Simulation summary

## WC-type MoN (space group P-6m2), +2.25% shear strain between [1-100] and [11-20]
LDA results
remark: without LO-TO splitting
maximum zone-center phonon frequency (no LO-TO splitting): 525 cm⁻¹

## Li5PSe (space group P4/mmm), fixed Li5PS cell
PBEsol+D3(BJ) results
calculated band-gap energy: 1.36 eV

## Ru2YP2 (space group I4/mmm), shear strain of +2.25% between the [100] and [001] directions
PET-OMat-S (machine-learned potential) results
remark: without LO-TO splitting
maximum zone-center phonon frequency (no LO-TO splitting): 406 cm⁻¹

## WRuCu2 (space group Amm2)
HSE03+SOC results
near-Fermi-level density of states (DOS, window half-width ≈ 0.2 eV): 0.564 states/eV per atom

## LaPdPb2Si (space group I4mm)
HSE06 results
near-Fermi-level density of states (DOS, window half-width ≈ 0.2 eV): 0.247 states/eV per atom

## AlGaB2N4 (space group Amm2)
PBEsol+D3 results
electron effective mass: 0.48 m₀

## NiPdNbTa (space group P4mm)
PET-OMat-S (machine-learned potential) results
heat of formation: -0.26 eV per atom

## Ga2CuAgO4 (space group P-6m2), P = 3 GPa
PBEsol+U results
cell volume per atom: 11.2 Å³/atom

## BaGaSi (space group Pmmm)
HSE06 results
calculated band-gap energy: 0.00 eV

## Ni3Co (space group C2/m)
PBEsol results
near-Fermi-level density of states (DOS, window half-width ≈ 0.4 eV): 1.296 states/eV per atom
near-EF spin polarization: -63.85 %
largest local magnetic moment (spin contribution): 1.695 μB
measured: Ni3Co (alloy, Fm-3m): ordered moment 1.9 μB (for Co, neutron diffuse scattering)

## zinc-blende ZnS (space group F-43m), (110) plane strained biaxially by +1.6%, remaining dimensions unchanged
PBEsol results
calculated min. direct gap: 1.895 eV
measured: unstrained ZnS (sphalerite, F-43m): band gap 3.6 eV

## rutile RuO2, (110) biaxial strain, ε = +3%
HSE06 results
remark: without LO-TO splitting
maximum zone-center phonon frequency (no LO-TO splitting): 711 cm⁻¹
measured: unstrained RuO2 (rutile, P42/mnm): highest zone-centre phonon 716 cm⁻¹ (single crystal, B2g, highest of Raman-active modes only, Raman scattering)

## Cu2B2STe3 (space group C2)
r2SCAN+D3(BJ) results
remark: doubtful
relative permittivity εr (electronic contribution, averaged over directions): 10.57
directionally averaged long-wavelength refractive index: 3.252

## MnS2 (space group R-3m)
HSE06 results
calculated band-gap energy: 0.31 eV
measured: MnS2 (Pa-3): band gap 2.0 eV (approximate value quoted from Zhou et al.)

## KNaNb2O6 (space group Pm), -2.25% biaxial strain in the (001) plane
PBEsol results
min. optical phonon freq. at Γ (imag. as negative): 95.46 cm⁻¹
relative permittivity εr (electronic contribution, averaged over directions): 5.252
directionally averaged long-wavelength refractive index: 2.292
measured: Na0.5K0.5NbO3 (alloy, Amm2): refractive index 2.23 (film, at 670 nm, along c, 298 K, approximate value, waveguide refractometry); unstrained KNaNb2O6 (alloy, Amm2): electronic permittivity 4.8 (99% dense, 295 K, oscillator fit to infrared reflectivity and THz spectra)

## Hf4CoAg (space group P4/mmm)
LDA results
total magnetic moment per atom: 0.00 μ_B/atom